Experimentally, Cu2SnS3 (Cc) has an ionisation energy of 5.18 eV (powder, photoemission yield spectroscopy).
Q: What does PW91 give for a (010) slab of mohite (Cu$_2$SnS$_3$) (5.8 Å slab)?
A: The ionization potential is 4.87 eV.

Task: estimate the PBE+D3(BJ) result for a nanosheet of InGaSe$_2$ in P3m1 (3 ML) (remark: doubtful).
Answer: ionization potential 5.10 eV

Q: What does HSE06@PBE give for the GeSi$_3$(110) surface in Pmn2$_1$ (10.4 Å film with H-terminated surfaces)?
A: The ionization potential is 5.28 eV.

Q: What does HSE give for the (0001) surface of beta-Si3N4 in P63/m (7.3 Å film)?
A: The ionization potential is 6.61 eV.

In experiments on InAs (F-43m), the ionisation energy is 5.3 eV (photoemission threshold).
Task: estimate the PBEsol+D3(BJ) result for the wurtzite InAs(11$\bar{2}$0) surface in P6$_3$mc (10.7 Å slab).
Answer: ionization potential 5.03 eV

Task: estimate the GGA-PBEsol result for the AlBN$_2$(11$\bar{2}$0) surface in P3m1 (5.7 Å slab).
Answer: ionization potential 5.13 eV

Q: What does GGA-PBEsol give for the (010) surface of Ga5AlP6 in Cm (11.5 Å film)?
A: The ionization potential is 5.39 eV.

Task: estimate the HSE06@PBE result for a sheet of Al3Se2S.
Answer: ionization potential 6.32 eV

Q: What does GGA-PBEsol give for the chalcopyrite MgSiP$_2$(110) surface in I$\bar{4}$2d (16.2 Å slab)?
A: The ionization potential is 5.47 eV.

Q: What does SCAN give for the BeZnSe$_2$(110) surface in I$\bar{4}$2d (9.7 Å slab)?
A: The ionization potential is 6.17 eV.

Experiment gives HgTe (F-43m) an ionisation energy of 5.5 eV (photoelectric threshold).
Q: What does HSE03 give for the wurtzite HgTe(10$\bar{1}$0) surface (4.0 Å slab)?
A: The ionization potential is 5.31 eV.

Q: What does GGA-PBE give for the (100) surface of orthorhombic ZnGeN2 in Pna21 (5.5 Å film)?
A: The ionization potential is 5.66 eV.